Calculated properties

Li4Hg3Pb intermetallic [#123] | r2SCAN+rVV10 | E_form: -0.4 eV per atom
copper niobium oxide CuNbO3 [#12] | HSE | calculated smallest valence-to-conduction band separation at the same k-point: 2.43 eV | calculated band-gap energy (incl. SOC): 2.36 eV | ρ: 4.83 g/cm³ | energy above the convex hull of competing phases: 12 meV per atom; vs experiment: smallest direct gap 2.09 eV (powder, diffuse reflectance), band gap 2.0 eV (approximate value)
zinc chromium nitride ZnCrN2 [#33] | r²SCAN | calculated electronic band gap: 0.0 eV
strontium calcium copper oxide SrCaCu2O4 [#123] | r2SCAN+U | calculated smallest valence-to-conduction band separation at the same k-point: 1.40 eV | calculated band-gap energy (incl. SOC): 0.75 eV
CuAl2Se3I [#8] | Boltzmann equation in r2SCAN | wave-like tunneling fraction of the lattice thermal conductivity at 300 K from the Boltzmann transport equation with r2SCAN: 1.48 % | lattice thermal conductivity anisotropy κ_max/κ_min at 300 K (r2SCAN): 2.24 | lowest directional κL at 300 K (r2SCAN): 2.89 W m-1 K-1 | mode-averaged phonon linewidth normalized by frequency at 300 K with the r2SCAN meta-GGA: 1.7 % | orientation-averaged phonon thermal conductivity at 300 K from r²SCAN Boltzmann transport calculations: 4.38 W m-1 K-1
iron nickel antimonide Fe2Ni9Sb [#164], (02-21) facet | r²SCAN | E_surf: 1.8 J m⁻²
HoFeO3 perovskite | r2SCAN+U | MFP above which phonons contribute half of κL at 600 K from the Boltzmann transport equation with r²SCAN+U: 20.0 nm | Γ_4ph/Γ_total of heat-carrying phonons at 600 K (r2SCAN+U, BTE): 16.4 %
Hf4TaN4 [I4/m] | r2SCAN, from the Fermi surface | mean free-carrier plasma frequency ωpl: 3.71 eV
Ti4Al2CO [#164], spin-orbit: if heavy | r²SCAN | ω_log (r2SCAN, with any SOC correction): 27.6 meV | r2SCAN London penetration depth λL in the clean limit, including any SOC correction: 82 nm | ξ0 (clean limit, r2SCAN + any SOC correction): 1537 nm | product λ⟨ω²⟩ of EPC constant and mean square phonon frequency in r2SCAN, with any SOC correction: 414 meV²
AgInSnSe4 [I-4] | HSE06+D3 | calculated smallest valence-to-conduction band separation at the same k-point: 1.58 eV | ρ: 5.84 g/cm³ | energy above the convex hull of competing phases: 8 meV per atom
MgHg2CdTe4 [I-4] | HSE | magnetic moment: 0.0 μB/atom
Rb2TeO3 [#12] | r2SCAN+rVV10 | V/N: 23 Å^3/atom; vs experiment: volume 22.73 Å³/atom (diffraction)
SrPo [Fm-3m] | HSE | calculated smallest valence-to-conduction band separation at the same k-point: 2.33 eV
Sr2CaSn5 intermetallic [#63], (101) facet | r²SCAN | workfunction: 3.6 eV
CaSi2O5 [Pbam] | r²SCAN | magnetic moment: 0.0 μB/atom
Mg2Ni2Ta2O9 [P-3c1] | r2SCAN+U | absolute ratio of negative- to positive-Grüneisen mode contributions to thermal expansion at 300 K, calculated with r²SCAN+U: 0.00 % | fully quasiharmonic direction-averaged coefficient of linear thermal expansion at 300 K (r²SCAN+U): 8.3 10⁻⁶/K